Task: estimate the DFT-HSE06 result for CoU2S5 (space group C2/c) (biaxially strained by +3% in the (001) plane).
Answer: largest atomic spin magnetic moment 1.895 μ_B, ΔE vs. the undeformed cell 11.39 meV/atom and average in-plane stress (tensile positive) 2.958 GPa

Task: estimate the HISS result for SnAl2MnO6 (space group R3).
Answer: largest atomic spin magnetic moment 4.386 μ_B

Q: What does mTASK give for V3PO7 (space group R3m) (uud state)?
A: The largest atomic spin magnetic moment is 1.991 μ_B.

Q: What does r2SCAN+rVV10 give for VWTa2Te8 (space group P3m1) (biaxially strained by +1.6% in the (0001) plane)?
A: The largest atomic spin magnetic moment is 1.358 μ_B and the average in-plane stress (tensile positive) is 2.003 GPa.

Task: estimate the HSEsol result for Mn2SbN (space group P-6m2) (remark: not the ground state).
Answer: largest atomic spin magnetic moment 4.191 μ_B

Task: estimate the DFT-HSE06 result for NdKSe2 (space group R-3m) (remark: not the ground state).
Answer: largest atomic spin magnetic moment 2.997 μ_B

Task: estimate the r2SCAN+rVV10 result for CrPd2O6 (space group C2/m) (spins ferromagnetic).
Answer: largest atomic spin magnetic moment 2.222 μ_B

Task: estimate the PBEsol+U result for manganous oxide (space group R-3m) ((0001)-plane biaxial strain: -3.6%, cell clamped out of plane).
Answer: largest atomic spin magnetic moment 4.396 μ_B
Measurements on unstrained MnO (R-3m) find an ordered moment of 4.61 μB (for Mn, 2 K, neutron powder diffraction).

Task: estimate the DFT-HSE06 result for AgRuF6 (space group R-3) (under uniaxial strain of +2.4% in the [0001] direction).
Answer: largest atomic spin magnetic moment 2.270 μ_B and stress along the uniaxial loading direction (positive for tension) 0.244 GPa

Q: What does DFT-PBEsol give for CuFe2Si (space group Fm-3m)?
A: The largest atomic spin magnetic moment is 1.182 μ_B.

Q: What does DFT-HSE06 give for ULi2O3 (space group C2/m)?
A: The largest atomic spin magnetic moment is 1.608 μ_B.

Task: estimate the rev-vdW-DF2 result for PtVTiS6 (space group Cm) (constrained to the TiVPtSe6 lattice).
Answer: largest atomic spin magnetic moment 0.990 μ_B

Q: What does HSE06+SOC give for Rb2MoBr6 (space group Fm-3m)?
A: The largest atomic spin magnetic moment is 1.736 μ_B and the magnitude of the largest atomic orbital magnetic moment is 0.683 μ_B.

Q: What does MGGAC give for FeNaH3 (space group P63/mmc) (two-up, two-down spin sequence)?
A: The largest atomic spin magnetic moment is 0.000 μ_B.

Q: What does DFT-r2SCAN give for FeCuSb2O6 (space group R3)?
A: The largest atomic spin magnetic moment is 4.008 μ_B and the median energy of optical excitations is 2.188 eV.

Task: estimate the DFT-HSE06 result for Cu3FeC6N6 (space group P-31m) (remark: doubtful: the run may have ended in a false, metastable or unconverged electronic or spin state).
Answer: largest atomic spin magnetic moment 0.311 μ_B